DFT results

Crystal  Space group  Case  Method  Remark  Result  observed
WHfSe2Te2  P-6m2, No. 187  +2% uniaxial strain along [11-20]  rVV10  -  electronic density of states near the Fermi level (within about 0.2 eV) 0.338 states/eV per atom  -
GeZnSSe  P-6m2, No. 187  at 3 GPa  PBE  -  calculated smallest valence-to-conduction band gap at the same k-point 0.332 eV  -
fluorite-type LuH2  Fm-3m  -1% biaxial strain in the (111) plane  PBE  -  electronic density of states near the Fermi level (within about 0.2 eV) 0.189 states/eV per atom; average Fermi velocity 7.261 10⁵ m/s; strain energy 1.441 meV atom⁻¹; average in-plane normal stress (+ tensile, − compressive) -2.305 GPa  -
V3Ga2N  P4_132, No. 213  -  revPBE  -  calculated E_gap 0.00 eV  -
defect chalcopyrite CdAl2Se4  I-4, No. 82  +2.4% biaxial strain in the (001) plane, other dimensions held  TASK  -  calculated smallest valence-to-conduction band gap at the same k-point 3.547 eV  unstrained CdAl2Se4 (I-4): band gap 3.08 eV (13 K, optical energy gap)
chalcopyrite CuGaSe2  -  +1% uniaxial strain along [110]  CHGNet 0.3.0 (machine-learned potential)  -  volume per atom 22.6 Å³ per atom  unstrained CuGaSe2 (I-42d): volume 21.76 Å³/atom (293 K, diffraction)
MgCd2Zn2Te5  Imm2, No. 44  -2% biaxial strain in the (001) plane  PBEsol  -  direction-averaged hole mass mh (harmonic mean) 0.206 m0; strain energy 4.089 meV atom⁻¹; average in-plane normal stress (+ tensile, − compressive) -1.016 GPa  -
La2Cr2GeO9  C2/m, No. 12  -  PBE+U  -  magnetic moment per atom 0.29 Bohr magnetons per atom  -
Sn6C5  C2/m, No. 12  -  PET-OMat-S (machine-learned potential)  -  polycrystalline shear modulus in the Voigt-Reuss-Hill approximation 62.93 GPa; polycrystalline Young's modulus (Hill) 153.0 GPa  -
ordered Zr0.5Ti0.5S2  P4/nbm, No. 125  started as Pban  revPBE  doubtful: it includes the strain energy of another functional's geometry  ΔEf -1.08 eV atom⁻¹  -
FeTaO4  F222, No. 22  -1.6% uniaxial strain along [100]  PBEsol  -  lattice parameter a 5.396 angstrom; lattice parameter b 5.397 angstrom; lattice parameter c 10.02 angstrom; crystal density 6.848 g/cm^3; mean nearest-neighbour distance 1.954 angstrom; d_min(Fe–first shell) 1.956 angstrom  -
CaMgCl4  C2/m, No. 12  -1% uniaxial strain along [010]  PBE+D3(BJ)  without LO-TO splitting  highest Γ-point phonon frequency 315 1/cm  -